Simulation summary

Compound	Symmetry	Method	Result	expt.
monoclinic Na<sub>5</sub>Li<sub>3</sub>Ti<sub>2</sub>S<sub>8</sub>	C2/c	r2SCANh	E<sub>form</sub> -1.54 eV per atom	-
hexagonal Re<sub>4</sub>B<sub>5</sub>	P6<sub>3</sub>/mmc	DFT-r2SCAN	cell volume per atom 10.1 Å3/atom	-
AgBi2	I4/mcm	DFT-r2SCAN	E<sub>form</sub> 0.17 eV per atom	-
cubic TmPt<sub>2</sub>Sn	Fm-3m	DFT-PBE	E<sub>form</sub> -0.91 eV per atom	-
AgBiSeCl2	Cmcm, orthorhombic	DFT-r2SCAN	cell volume per atom 25.8 Å3/atom	-
TiO2	P6222	DFT-PBE	calculated smallest direct band-gap energy E<sub>g</sub>,dir 3.44 eV	TiO2 (anatase, I41/amd): smallest direct gap = 3.5 eV
cubic K<sub>4</sub>GeSe<sub>4</sub>	P-43m	HSEsol	calculated band-gap energy 2.34 eV	K4GeSe4 (cubic): band gap = 2.46 eV
hexagonal Hf<sub>5</sub>Si<sub>3</sub>C	P6<sub>3</sub>/mcm	DFT-r2SCAN	mass per unit volume 11.08 g/cm3; signed distance to the hull of all other phases (positive above) 25 meV atom⁻¹; cohesive energy (E<sub>coh</sub>) 6.86 eV per atom; total density of states (TDOS) at E<sub>F</sub> 0.48 per eV per atom	-
rhombohedral Cu<sub>2</sub>FeCrO<sub>4</sub>	R-3m	r2SCAN+U	mass per unit volume 5.54 g/cm3; signed distance to the hull of all other phases (positive above) 6 meV atom⁻¹	-
cubic MnPt<sub>7</sub>	Fm-3m	DFT-r2SCAN	largest site-resolved magnetic moment 4.20 μB; μ_0M_s 0.00 T; absolute value of the spin polarization at E<sub>F</sub> 0.0 %; energy gain of the FM state over the most stable alternative spin configuration -46 meV per magnetic atom	-
monoclinic LiOH·H<sub>2</sub>O	Cm	r2SCAN+D4	net magnetic moment μ 0.00 μ_B/atom	-
tetragonal Eu<sub>3</sub>BN<sub>3</sub>	P4/mmm	DFT-r2SCAN	mass per unit volume 7.58 g/cm3; signed distance to the hull of all other phases (positive above) -40 meV atom⁻¹; cohesive energy (E<sub>coh</sub>) 5.12 eV per atom; total density of states (TDOS) at E<sub>F</sub> 0.33 per eV per atom	-
tetragonal RaZn<sub>2</sub>Si<sub>2</sub>	I4/mmm	DFT-PBE	mass per unit volume 6.32 g/cm3; cohesive energy (E<sub>coh</sub>) 2.74 eV per atom; total density of states (TDOS) at E<sub>F</sub> 0.19 per eV per atom	-
tetragonal Au<sub>3</sub>Zn	P4/mbm	DFT-r2SCAN	shear modulus G 20 GPa; modulus of elasticity 58 GPa	-
tetragonal MoOs<sub>5</sub>Si<sub>4</sub>	P4/mmm	DFT-r2SCAN	net magnetic moment μ 0.00 μ_B/atom	-
orthorhombic TiMoB<sub>2</sub>	Amm2	DFT-r2SCAN	calculated band-gap energy 0.00 eV	-
laurionite-type Ba(OH)Cl	-	r2SCAN+rVV10	calculated smallest direct band-gap energy E<sub>g</sub>,dir 5.64 eV	-
monoclinic KNa<sub>5</sub>O<sub>3</sub>	P2<sub>1</sub>/m	DFT-PBE	shear modulus G 18 GPa; modulus of elasticity 43 GPa	-
monoclinic Ag<sub>3</sub>Ni<sub>2</sub>F<sub>7</sub>	C2/m	r2SCAN+U	E<sub>form</sub> -1.68 eV per atom	-
Tl3Fe2Cl9	P-3m1	DFT-HSE06	electronic band gap at the HSE06 level 2.74 eV	-
Na4TeO5	P-1	DFT-r2SCAN	net magnetic moment μ 0.00 μ_B/atom	-
Rb2KBF6	Fm-3m	DFT-r2SCAN	cell volume per atom 14.5 Å3/atom	-
tetragonal Cr<sub>4</sub>CoGaGe<sub>2</sub>	I4/mcm	DFT-r2SCAN	E<sub>form</sub> -0.07 eV per atom	-
LiVP2O7	P21	r2SCAN+U	largest site-resolved magnetic moment 1.55 μB; μ_0M_s 0.18 T; energy gain of the FM state over the most stable alternative spin configuration 1 meV per magnetic atom	-
Be3As2	I41/acd	diffusion Monte Carlo on cohesion (with LDA's fixed nodes)	E<sub>coh</sub> (DMC) 3.28 eV per atom	-
zircon-type EuAsO<sub>4</sub>	-	HSE06+D3	cell volume per atom 13.4 Å3/atom	volume = 13.62 Å³/atom (295 K, diffraction)
cubic Rh<sub>2</sub>MnSi	Fm-3m	DFT-PBE	net magnetic moment μ 1.18 μ_B/atom	-
monoclinic HoS<sub>2</sub>	P2<sub>1</sub>/c	DFT-PBE	shear modulus G 47 GPa; modulus of elasticity 118 GPa	-
monoclinic MgB<sub>2</sub>O<sub>4</sub>	P2<sub>1</sub>/c	DFT-r2SCAN	cell volume per atom 9.3 Å3/atom	-
Cd3SnAs2Te2	Pmc21	r2SCAN+rVV10	cell volume per atom 31.6 Å3/atom	-
CsCdP	P-6m2	DFT-r2SCAN	net magnetic moment μ 0.00 μ_B/atom	-
monoclinic CuMg<sub>3</sub>Ni<sub>2</sub>O<sub>6</sub>	C2/m	r2SCAN+U	net magnetic moment μ 0.00 μ_B/atom	-